DFT results

With HSE06@PBE, we obtain for the (11-20) face of ordered Ga0.5Al0.5As (P3m1) (t_film = 8.0 Å) a computed band gap of 2.14 eV.
Experimentally, GaSe (P63/mmc) has an optical gap of 3.3 eV (nanostructure, 1 layer, cathodoluminescence). With DFT-HSE06, we obtain for a two-dimensional crystal of 2H β-gallium selenide (number of layers: 4) a computed band gap of 1.98 eV.